At the r2SCAN+D3(BJ) level, monoclinic Sc3AsS2Se4 (Cm, #8) shows a calculated direct band gap of 1.246 eV. According to ωB97X, trigonal ordered Mg0.25Hg0.25Zn0.5Te (P3m1, #156) has a calculated direct band gap of 5.393 eV. At the r²SCAN level, Mg2C3 (Pnnm) (remark: without LO-TO splitting) shows a highest phonon wavenumber at q = 0 (without LO–TO splitting) of 1753 1/cm. At the HISS+SOC level, hexagonal LaRh3Ga2 (P6/mmm, #191) shows a calculated band gap of 0.0 eV. At the r²SCAN level, triclinic Ba2CaB2Se4O2 (P-1, #2) shows a static dielectric constant κ of 10. According to HSE06, NbRuGe (P-6m2) has a lowest zone-center optical phonon frequency (negative if imaginary) of 123.8 1/cm. Experiment gives unstrained V2O5 (layered V2O5 (PDF 41-1426), Pmmn) a highest zone-centre phonon of 996 cm⁻¹ (powder, operando Raman spectroscopy). At the r²SCAN level, B-V2O5 (strained +3% in shear between [001] and [010]) (remark: without LO-TO splitting) shows a highest phonon wavenumber at q = 0 (without LO–TO splitting) of 971 1/cm. At the GGA-PBEsol level, rhombohedral CuGaSn2O6 (R3, #146) shows a formation energy from the elements of -1.4 eV atom⁻¹. According to r²SCAN, tetragonal Nb2Au (I4/mcm, #140) has a crystal density of 11.54 g/cc, an average nearest-neighbor distance ⟨d_NN⟩ of 2.651 Å, a lattice constant a of 6.496 Å, a unit-cell edge length c of 5.220 Å and an average distance from the Nb site to its 15 nearest neighbors of 3.158 Å. At the GGA-PBEsol level, rhombohedral In7P3As4 (R3m, #160) (remark: without LO-TO splitting) shows a highest phonon wavenumber at q = 0 (without LO–TO splitting) of 319 1/cm. At the PET-OMat-S (machine-learned potential) level, cubic ZrPtRuZn (F-43m, #216) shows a lowest zone-center optical phonon frequency (negative if imaginary) of 147.8 1/cm. According to HSE06, chalcopyrite CuAlSe2 (I-42d) has a formation energy from the elements of -0.8 eV atom⁻¹. According to r²SCAN, monoclinic SrSe3 (Pc, #7) (remark: without LO-TO splitting) has a highest phonon wavenumber at q = 0 (without LO–TO splitting) of 258 1/cm. According to PET-MAD-S 1.6 (machine-learned potential), MgHg4Se5 (I-4m2) has a lowest zone-center optical phonon frequency (negative if imaginary) of 19.16 1/cm. At the LDA level, monoclinic ordered CuIn0.5Ga0.5O2 (P2/m, #10) shows a V/N of 12 A^3/atom. According to HSE06, trigonal Ir2Si3 (P-3m1, #164) has a mean density of states in a window of roughly ±0.2 eV centred on E_F of 0.182 states/eV per atom, an isotropic shear modulus μ (Hill approximation) of 61.32 GPa, a Hill Young's modulus E_H of 169.0 GPa, a stiffness matrix element C11 of 306.7 GPa, a stiffness matrix element C12 of 216.4 GPa and a stiffness matrix element C13 of 178.3 GPa.